Simulation summary

## PtS [P42/mmc]
revPBE results
ΔHf: -0.4 eV per atom
lab value: formation enthalpy = -82 kJ/mol (tetragonal)

## linnaeite (tricobalt tetrasulfide)
DFT-LDA results
ΔHf: -0.7 eV per atom
lab value: formation enthalpy = -359.2 kJ/mol (298 K)

## marcasite-type iron diselenide [Pnnm, #58]
rVV10 results
ΔHf: -0.3 eV per atom
lab value: formation enthalpy = -108.7 kJ/mol (powder, 298.15 K, assessed thermochemical data)

## rocksalt potassium bromide [Fm-3m, #225]
PBE0 results
ΔHf: -1.9 eV per atom
lab value: formation enthalpy = -94.12 kcal/mol (NaCl type, 298 K)

## rocksalt barium oxide
DFT (PBEsol) results
ΔHf: -2.6 eV per atom
lab value: formation enthalpy = -548 kJ/mol, or -2.84 eV/atom (298.15 K)

## Ba2ZnV2O8 [P21/c, #14]
MS2 results
ΔHf: -2.7 eV per atom

## HfAg [P4/nmm, #129]
DFT (PBEsol) results
ΔHf: -0.1 eV per atom

## OsGe2 (osmium digermanide) [C2/m, #12]
r²SCAN+D4 results
ΔHf: -0.1 eV per atom

## YAuGe [P63mc, #186]
r2SCAN meta-GGA results
ΔHf: -0.9 eV per atom

## GdC2 [I4/mmm]
r²SCAN+rVV10 results
ΔHf: -0.3 eV per atom
lab value: formation enthalpy = -101.2 kJ/mol (298 K, solid-state galvanic cell)

## La4InSbS9 [P41212, #92]
HSE06+D3 results
ΔHf: -1.9 eV per atom

## rutile ZnF2 [P42/mnm]
RPBE results
ΔHf: -2.2 eV per atom
lab value: formation enthalpy = -764.4 kJ/mol (298 K, fluorine bomb calorimetry)

## Pd2HfIn [Fm-3m, #225]
B3LYP results
ΔHf: -0.8 eV per atom

## olivine-type Mg2GeSe4
PBE0 results
ΔHf: -1.0 eV per atom

## strontium hexaferrite (SrFe12O19)
DFT (PBEsol) results
ΔHf: -1.4 eV per atom

## karrooite (MgTi2O5) [Cmcm]
DFT-LDA results
ΔHf: -3.3 eV per atom
lab value: formation enthalpy = -2509.3 kJ/mol, or -3.251 eV/atom (298 K, solution calorimetry)

## OsAl2 [I4/mmm]
revTPSS results
ΔHf: -0.5 eV per atom

## LiEuPSe4 [Ama2]
r²SCAN+rVV10 results
ΔHf: -1.0 eV per atom

## CaB6 [Pm-3m]
B3LYP results
ΔHf: -0.5 eV per atom
lab value: formation enthalpy = -28.6 kcal/mol, or -0.177 eV/atom (298 K)

## Ni31Si12 [P321, #150]
RPBE results
ΔHf: -0.5 eV per atom
lab value: formation enthalpy = -1850 kJ/mol

## Li2ZnGe [F-43m, #216]
DFT (PBE) results
ΔHf: -0.3 eV per atom

## full-Heusler Ni2HfSn [Fm-3m]
r²SCAN0 results
ΔHf: -0.5 eV per atom

## full-Heusler Ni2MnSn
AM05 results
ΔHf: -0.2 eV per atom
lab value: formation enthalpy = -118.8 kJ/mol (298 K, direct reaction calorimetry)

## LiBa4Ga5Se12 [P-421c, #114]
DFT (PBE) results
ΔHf: -1.2 eV per atom

## LiSrAlF6 (LiSAF) [P-31c, #163]
revPBE results
ΔHf: -3.5 eV per atom

## alpha-sodium metavanadate
PET-OMATPES (a learned potential that was trained on r²SCAN), at its own relaxed structure and not DFT's results
ΔHf: -2.4 eV per atom
lab value: formation enthalpy = -1151 kJ/mol, or -2.3868 eV/atom (298 K)

## CaCl2-type calcium bromide [Pnnm, #58]
vdW-DF-cx results
ΔHf: -2.1 eV per atom
lab value: formation enthalpy = -682.8 kJ/mol

## RbClO3 (rubidium chlorate) [R3m, #160]
BLYP results
remark: it relaxed far from the starting structure
ΔHf: -0.6 eV per atom
lab value: formation enthalpy = -93.8 kcal/mol (298 K)

## Ag2In2GeSe6 [Cc, #9]
r²SCANh results
ΔHf: -0.5 eV per atom

## BGO (bismuth germanate)
DFT (PBEsol) results
ΔHf: -1.5 eV per atom

## sulvanite Cu3VS4 [P-43m]
vdW-DF2 results
ΔHf: -0.7 eV per atom

## olivine lithium nickel phosphate
r²SCAN+rVV10 results
ΔHf: -2.2 eV per atom